SnSi4C5 (I-4m2), neutral C vacancy (site 3 of 3), 50 atoms per supercell
functional: HSEsol
calculated largest energy gap near the Fermi level: 1.232 eV
calculated highest occupied to lowest unoccupied eigenvalue gap: 1.232 eV

C14 zirconium dialuminide (P63/mmc)
functional: GGA-PBE
cell length a: 5.292 Å
c: 8.779 Å
observed: a = 5.282, c = 8.748 Å (Zn2Mg type)

strontium disilicide (P4132), (001) surface, 9.7 Å thick layer
functional: r²SCAN
surface formation energy: 0.9 J/m^2

Al3GaSb4 (P-43m)
functional: GGA-PBEsol
formation energy per atom: -0.1 eV/atom

ScAlBr6 (R-3)
functional: HSE
calculated E_gap: 3.2 eV

TiAg3 (Imm2)
functional: EAM (force field)
compression modulus: 110 GPa

Sb4SeS2Te3 (Cm)
functional: SevenNet-l3i5 (machine-learned potential)
compression modulus: 11 GPa

In2PAs (I-42d)
functional: HSE06@PBE
calculated E_gap: 0.8 eV

PbGeSe2 (P21/m)
functional: DFT-LDA
volume per atom: 25 Å³ per atom

LaBO3 (Pnma), (010) surface, 5.1 Å film
functional: GGA-PBEsol
surface formation energy: 1.3 J/m^2

Ba2SrTi3O9 (P-3m1)
functional: rigid-ion Morse (force field)
Debye characteristic temperature from elastic data: 563.7 K

HfTiGeSi3 (C2), (100) surface, 6.5 Å thick layer
functional: DFT-LDA
remark: doubtful
density of states N(E) averaged over approximately E_F ± 0.2 eV: 0.577 states/eV per atom

Cd2SSe (R3m), (11-20) surface, 6.3 Å thick layer
functional: HSE06@PBE
EA: 3.8 eV

NbWCr2N2 (P4/nmm), (100) surface, 4.5 Å thick layer
functional: GGA-PBE
remark: doubtful
density of states N(E) averaged over approximately E_F ± 0.2 eV: 1.081 states/eV per atom

lithium fluoride
functional: DFT-LDA
formation energy per atom: -3.2 eV/atom
observed: formation enthalpy -146.3 kcal/mol (rock-salt)

rock-salt lead selenide, (001) surface, 12.4 Å thick layer
functional: SCAN
ionization energy: 4.6 eV

CuInTe2 (I-42d)
functional: GGA-PBE
calculated E_gap: 0.3 eV
observed: band gap 0.98 eV

TiSiC2 (P3m1), (11-20) surface, 9.7 Å thick layer
functional: RPBE
remark: doubtful: it includes the strain energy of another functional's geometry
surface formation energy: 1.6 J/m^2

ZrTiN2 (R-3m), neutral N vacancy, 28 atoms per supercell
functional: GGA-PBEsol
average outward breathing displacement of the defect's nearest neighbours: 0.086 Å
largest displacement magnitude among host-lattice atoms: 0.121 Å

VNbS4 (P-6m2), neutral Nb vacancy, 24-atom cell, chemical potentials of the pure elements
functional: MACE-MPA-0 (machine-learned potential)
remark: doubtful: it includes the strain energy of another functional's geometry
energy of formation: 5.3 eV

white tin (tin), (110) surface, 6.2 Å thick layer
functional: GGA-PBEsol
WF: 4.2 eV
observed: Sn (I41/amd): work function 4.38 eV (average of many determinations)

HfSnO4 (P2/c), (001) surface, 10.6 Å thick layer
functional: GGA-PBE
EA: 3.8 eV

cadmium germanium arsenide, (110) thin film, thickness: approx. 8 Å, indexing: ordered cell, substitution: P for outermost As
functional: r²SCAN
calculated smallest valence-to-conduction band gap at the same k-point: 1.063 eV

Co2GeSi (P21)
functional: GGA-PBE
volume per atom: 12 Å³ per atom

Si8GeCSn6 (Cm)
functional: GGA-PBE
density of states N(E) averaged over approximately E_F ± 0.4 eV: 0.220 states/eV per atom

ZrTa4C5 (C2/m), (100) surface, 4.6 Å thick layer
functional: GGA-PBEsol
mean NN distance: 2.042 Å
vertical distance between the film's topmost and bottommost nuclei: 3.507 Å
shortest interatomic distance: 1.987 Å

InAlAsSb (P3m1), (11-20) surface, 8.6 Å film
functional: DFT-LDA
EA: 4.0 eV

CdHgSeTe (R3m), (11-20) surface, 4.5 Å thick layer
functional: RPBE
ionization energy: 5.3 eV

CoWP (Pnma), (100) surface, 5.8 Å thick layer
functional: GGA-PBE
WF: 4.9 eV

MgCd2Hg3Te6 (P3m1)
functional: PET-MAD-S 1.6 (machine-learned potential)
Hill shear modulus: 9.30 GPa
Hill Young's modulus E_H: 25.78 GPa
c11: 54.81 GPa
c12: 31.14 GPa
c13: 26.80 GPa
c33: 58.35 GPa

CsKCl2 (P21/m), neutral Cl vacancy (7-fold site), 32-atom cell, from the pure elements
functional: MACE-MPA-0 (machine-learned potential)
energy of formation: 3.2 eV

Sb4Se3Te3 (C2/m), 2D sheet, 1 layer thick
functional: SCAN
remark: doubtful: it includes the strain energy of another functional's geometry
formation energy per atom: -0.1 eV/atom